First-principles data

1. ordered Sn$_{0.5}$Ge$_{0.5}$ in P-3m1, (0001) plane strained biaxially by +0.8%: PBEsol N(E) within ~0.2 eV of E$_{F}$ 0.241 states/eV per atom, average v$_{F}$ 4.200 10⁵ m/s, strain energy per atom 1.064 meV/atom, half-trace of the in-plane stress tensor (compression negative) 0.716 GPa
2. ZrHf$_{2}$GeO$_{8}$ in I-4: PET-OMAD-S (machine-learned potential) mixing energy relative to Zr$_{3}$GeO$_{8}$ and Hf$_{3}$GeO$_{8}$ in the I-42m structure 0.032 meV/atom
3. wurtzite indium antimonide: HSE06 (remark: doubtful: the gap is so narrow that the bands may be crossed or inverted) theoretical energy gap 0.11 eV [measured: InSb (cubic, F-43m): band gap 0.18 eV (300 K)]
4. Sc$_{2}$CuO in R3m, (0001) plane strained biaxially by +3%: PBEsol lowest Γ-point phonon frequency excluding acoustic modes (imaginary reported as negative) 142.4 cm-1
5. Al$_{3}$PdZr$_{2}$ in R-3m, uniaxial strain ∥ [1-100]: +1.5%: optB88-vdW mean atomic volume 17.8 Å³ per atom
6. Sb2S5 in C2/c: r2SCAN0 mean atomic volume 24.9 Å³ per atom
7. TaCsN$_{2}$ in Fd-3m, constrained to the CsVN$_{2}$ lattice: PET-OMat-S (machine-learned potential) (remark: without LO-TO splitting) maximum zone-center phonon frequency (no LO-TO splitting) 1422 cm-1
8. Hf2Nb2Zn in I4/mmm: PBEsol+DMFT largest screened d-shell local moment in the paramagnetic phase 0.125 μB, largest instantaneous d-shell moment m$_{inst}$ 1.736 μB, mass enhancement factor 1.050
9. TlInK$_{2}$I$_{6}$ in R3: r2SCAN lowest Γ-point phonon frequency excluding acoustic modes (imaginary reported as negative) 29.14 cm-1, direction-averaged optical dielectric constant 4.085, static refractive index n(0) averaged over directions 2.021
10. RuLaBa$_{2}$O$_{6}$ in P-1: r2SCAN+D3(BJ)-ATM (remark: not the ground state) mean atomic volume 15.6 Å³ per atom [measured: volume 15.59 Å³/atom (diffraction)]
11. CdCu$_{2}$SiSSe$_{3}$ in Cm, uniaxial strain ∥ [100]: +0.8%: r2SCAN mean atomic volume 21.6 Å³ per atom
12. ordered Y$_{3}$CdAl$_{0.5}$In$_{1.5}$ in I4mm: PET-MAD-S 1.6 (machine-learned potential) G$_{Hill}$ 24.42 GPa, Hill-averaged Young's modulus 64.28 GPa, elastic stiffness coefficient c$_{11}$ 106.3 GPa, elastic stiffness coefficient c$_{12}$ 17.54 GPa, elastic stiffness coefficient c$_{13}$ 51.85 GPa, elastic stiffness coefficient c$_{33}$ 68.91 GPa
13. GaZn$_{2}$Pt in P4/mmm: WC N(E) within ~0.2 eV of E$_{F}$ 0.236 states/eV per atom
14. ScTiP in P4/nmm: RPA@r2SCAN formation enthalpy -1.17 eV atom⁻¹
15. Ti$_{3}$ZrHf$_{2}$N$_{6}$ in C2/m, at p = 12 GPa: TM N(E) within ~0.4 eV of E$_{F}$ 0.368 states/eV per atom
16. In$_{4}$C$_{3}$ in R-3m: r2SCAN-L mean atomic volume 17.2 Å³ per atom
17. Co$_{4}$NiNb in F-43m, constrained to the NbRhCo$_{4}$ lattice: PBEsol+DMFT largest screened d-shell local moment in the paramagnetic phase 0.507 μB, largest instantaneous d-shell moment m$_{inst}$ 1.756 μB, mass enhancement factor 1.891
18. Ti6IrSb in Pm-3: r2SCAN theoretical density 7.545 g/cc, ⟨d$_{NN}$⟩ 2.523 angstrom, lattice parameter a 5.096 angstrom, mean separation ⟨d⟩ between iridium and its 12 closest neighbors 2.819 angstrom, mean separation ⟨d⟩ between antimony and its 12 closest neighbors 2.879 angstrom
19. AlCuSSe in Cc: PBEsol direction-averaged optical dielectric constant 7.593, static refractive index n(0) averaged over directions 2.756
20. monoclinic β-molybdenum trioxide: HSE06 theoretical energy gap 2.99 eV [measured: MoO3 (orthorhombic alpha-MoO3, Pnma): band gap 3.2 eV]
21. YCu2GeAs in I4mm, on the lattice of YRu2GeAs: HSE06 lowest Γ-point phonon frequency excluding acoustic modes (imaginary reported as negative) -101.6 cm-1
22. Al$_{2}$Cd$_{3}$Se$_{6}$ in R3: r2SCAN+D4 (remark: doubtful: it includes the strain energy of another functional's geometry) formation enthalpy -0.84 eV atom⁻¹
23. SrCuGe in P63/mmc, -0.8% biaxial strain in the (11-20) plane: PBEsol N(E) within ~0.2 eV of E$_{F}$ 0.820 states/eV per atom, strain energy per atom 0.909 meV/atom, half-trace of the in-plane stress tensor (compression negative) -0.656 GPa
24. CoGaGe in F-43m: PET-OMAD-S (machine-learned potential) B$_{0}$ 133 GPa